ScFe2Ge2 (I4/mmm) / PBE / largest atomic moment: 1.52 μB / magnetisation: 0.00 T / size of the spin polarisation at Fermi level: 0.0 % / lead of parallel spins over the best other order: -24 meV per magnetic atom
Ti4VGaTe2 (#140) / r2SCAN / largest atomic moment: 1.36 μB / magnetisation: 0.00 T / size of the spin polarisation at Fermi level: 0.0 %
KMnFeP2 (#67) / r2SCAN+rVV10 / largest atomic moment: 3.53 μB / magnetisation: 0.00 T
Eu2O2(SO4) (#15) / PBE / largest atomic moment: 6.04 μB / magnetisation: 1.21 T / size of the spin polarisation at Fermi level: 100 % / lead of parallel spins over the best other order: 1 meV per magnetic atom
NaIrSbO6 (P2/c) / r2SCAN / largest atomic moment: 0.83 μB / magnetisation: 0.00 T / lead of parallel spins over the best other order: -33.8 meV per magnetic atom
Fe3O2(PO4)(OH) (#1) / r2SCAN+U+rVV10 / largest atomic moment: 3.84 μB / magnetisation: 0.00 T / lead of parallel spins over the best other order: -145 meV per magnetic atom
KCrF3 (Fmmm) / r2SCAN+U / largest atomic moment: 3.12 μB / magnetisation: 0.00 T / lead of parallel spins over the best other order: -19 meV per magnetic atom; vs expt.: KCrF3 (C2/m): ordered moment = 3.34 μB (for Cr, at 10 K, by neutron diffraction, on a polycrystal)
tetragonal FeCr2O4 / r2SCAN+U / largest atomic moment: 3.32 μB / magnetisation: 0.31 T / lead of parallel spins over the best other order: -38 meV per magnetic atom; vs expt.: FeCr2O4 (Fd-3m): saturation moment per atom = 0.1143 μB (powder)
Li3Ti4F18 (#148) / r2SCAN (remark: the magnetic order is undecided) / largest atomic moment: 0.65 μB / magnetisation: 0.03 T
SrNiN (Pnma) / r2SCAN+rVV10 / largest atomic moment: 0.48 μB / magnetisation: 0.00 T / lead of parallel spins over the best other order: -8 meV per magnetic atom
Co2(PO4)Cl (C2/c) / r2SCAN+U (remark: the magnetic order is undecided) / largest atomic moment: 2.61 μB / magnetisation: 0.00 T / lead of parallel spins over the best other order: -15 meV per magnetic atom
Mn2V3O8 (#12) / r2SCAN / largest atomic moment: 4.03 μB / magnetisation: 0.00 T / lead of parallel spins over the best other order: -4 meV per magnetic atom
Mn4FeSb5 (#12) / r2SCAN / largest atomic moment: 3.84 μB / magnetisation: 0.95 T / size of the spin polarisation at Fermi level: 16 % / lead of parallel spins over the best other order: 30 meV per magnetic atom
K2NiF4-type Sr2RuO4 / r2SCAN (remark: the magnetic order is undecided) / largest atomic moment: 1.09 μB / magnetisation: 0.24 T / size of the spin polarisation at Fermi level: 99 % / lead of parallel spins over the best other order: 2 meV per magnetic atom
Cu4Mn3O8 (#166) / PBE / largest atomic moment: 2.41 μB / magnetisation: 0.00 T / lead of parallel spins over the best other order: -7 meV per magnetic atom
double perovskite Ba2NiMoO6 (#225) / r2SCAN+U / largest atomic moment: 1.72 μB / magnetisation: 0.00 T / lead of parallel spins over the best other order: -14 meV per magnetic atom; vs expt.: ordered moment = 2.04 μB (for Ni, neutron powder diffraction)